formula & space group & case & method & remark & result & experiment \\
\hline
(011)-oriented Ba3Al2As4 surface & Pnma, #62 & outermost layer Ba, subsurface As & r²SCAN+rVV10 & - & surface energy σ 0.78 J/m2 & - \\
(131)-oriented YCo3O6 surface & C2/m, #12 & outermost layer 3 O, subsurface YCo3, from the bulk band edges & DFT-HSE06 & - & EA 2.39 eV & - \\
SrCaNF & R3m, #160 & V_N defect, in the growth regime where the defect forms most readily & r²SCAN with HSE06 band edges & further charges may be stable & defect formation energy with EF halfway between the VBM and CBM 0.80 eV & - \\
IrBrCl2 & C2/m, #12 & - & r²SCAN+rVV10 & - & computed minimum direct band gap with spin-orbit coupling 1.89 eV & - \\
Hf3O3N2 & Cm, #8 & Mn_Hf defect, 2a site (0.05, 0, 0.68), most favorable growth conditions for the defect & r²SCAN with HSE06 band edges & - & defect formation energy with EF halfway between the VBM and CBM 2.17 eV & - \\
wurtzite BN & - & N_i defect & r²SCAN with HSE06 band edges & - & zero-phonon line for electron capture in charge state 0 3.53 eV; reorganization energy for electron capture by the q = 0 defect 0.66 eV; average phonon energy for electron capture in charge state 0 148 meV; lower bound on the HR factor for electron capture at charge 0 4.5; classical electron capture barrier for charge state 0 3.11 eV; luminescence peak if a centre of charge 0 captures an electron radiatively 2.87 eV & - \\
MgS & F-43m & - & DFT-r2SCAN & - & atomic volume 22.7 A^3/atom & MgS (Fm-3m): volume 17.61 Å³/atom (diffraction) \\
(110)-oriented Ti7TaN8 surface & Fm-3m, #225 & outermost layer Ti4N4, subsurface Ti3TaN4 & DFT-r2SCAN & - & vacuum work function 3.06 eV & - \\
SrSiN2 & P2_1/c, #14 & S_N defect, Wyckoff position 4e (0.29, 0.09, 0.92), at the chemical potential limit most favorable to the defect & r²SCAN with HSE06 band edges & further charges may be stable & defect formation energy with EF halfway between the VBM and CBM 3.21 eV & - \\
(100)-oriented CoIn3 surface & P4_2/mnm, #136 & outermost layer a half layer of In, subsurface CoIn2 & DFT-r2SCAN & - & vacuum work function 4.21 eV & - \\
Ir & Fm-3m & Pd migration by the vacancy mechanism, fcc, on Ir's site, paired with a vacancy of Ir & DFT-r2SCAN & - & 3D migration energy barrier Em 2.65 eV; highest transition-state energy among solute hops 1.65 eV; activation energy of diffusion 4.15 eV; vacancy formation energy 1.58 eV; dopant–vacancy binding energy (positive for a bound pair) 0.08 eV & - \\
AgInGeTe4 & I-4 & Ge on In's site & r²SCAN+rVV10 with HSE06 band edges & - & FWHM at room temperature of the luminescence from hole capture by a centre of charge 0 0.28 eV & - \\
NdBi2O4Br & P4/mmm, #123 & Br_O defect, in the growth regime where the defect forms most readily & r²SCAN with HSE06 band edges & further charges may be stable & defect formation energy with EF halfway between the VBM and CBM 1.80 eV & - \\
ZnAlSbTe & R3m, #160 & C_Sb defect & DFT-HSE06 & - & (0/1-) thermodynamic transition level above the valence band edge 0.05 eV; (0/1-) thermodynamic transition level below the conduction band edge 2.00 eV & - \\
NaAs4O6Br & Pnma, #62 & - & r²SCAN+rVV10 & - & energy per unit area required to peel a layer from the bulk 30.7 meV/Å²; E_exf per atom 54 meV per atom; single-layer ionization energy (IE) 6.69 eV; electron affinity (EA) of a single layer 2.91 eV & - \\
Li2HfF6 & P-31m, #162 & Hf_i defect & DFT-HSE06 & - & (1+/0) thermodynamic transition level above the valence band edge 8.02 eV; (1+/0) thermodynamic transition level below the conduction band edge 1.89 eV; (0/1-) thermodynamic transition level above the valence band edge 8.56 eV; (0/1-) thermodynamic transition level below the conduction band edge 1.35 eV; (1-/2-) thermodynamic transition level above the valence band edge 9.33 eV; (1-/2-) thermodynamic transition level below the conduction band edge 0.57 eV & - \\
V0.25Lu0.75B2 & P6/mmm, #191 & randomly substituted solid solution & DFT-r2SCAN & - & mixing energy 38.7 meV per atom; ΔH_mix/[x(1 − x)] 0.620 eV per shared site; mass density 8.98 g cm⁻³; unit-cell volume increase over the Vegard value 0.0 % & - \\
YPd2Ge2 & I4/mmm, #139 & dilute B_Ge defect & DFT-r2SCAN & - & E_sol at the solubility limit 1.14 eV; volume change -12.0 Å³ per solute atom & - \\
MoAl3 & C2/m, #12 & - & DFT-r2SCAN & - & formation energy -0.35 eV atom⁻¹ & - \\
(011)-oriented Ga2VO4 surface & Imma, #74 & outermost layer Ga, subsurface Ga and O and, on the other side, outermost layer Ga, subsurface O & DFT-r2SCAN & - & average surface energy 0.88 J/m2; mean tensile surface stress τ (in-plane average) -0.6 N/m & - \\
beta-Si3N4 & - & (Mg_Si + C_N) complex & PBE0 & C_N–Mg_Si can rearrange into a lower defect & (2+/1+) thermodynamic transition level above the valence band edge 0.66 eV; (1+/0) thermodynamic transition level above the valence band edge 1.00 eV; (0/1-) thermodynamic transition level above the valence band edge 1.98 eV; (1-/2-) thermodynamic transition level above the valence band edge 3.09 eV; (2-/3-) thermodynamic transition level above the valence band edge 3.79 eV & - \\
(101)-oriented Ag2GaAlTe4 surface & I-4, #82 & outermost layer Ag, subsurface Te, Ag, Te and Ga, from the bulk band edges & r²SCAN+rVV10 & - & ionisation energy 5.13 eV & - \\
(110)-oriented defect chalcopyrite ZnGa2Se4 surface & - & outermost layer a half layer of GaSe2, subsurface Se & DFT-r2SCAN & - & computed E_gap at the surface 1.37 eV & - \\
YAl3N4 & Cm, #8 & Mg_Y defect & DFT-HSE06 & - & (1+/0) thermodynamic transition level above the valence band edge 0.72 eV; (1+/0) thermodynamic transition level below the conduction band edge 3.02 eV; (0/1-) thermodynamic transition level above the valence band edge 0.98 eV; (0/1-) thermodynamic transition level below the conduction band edge 2.76 eV & - \\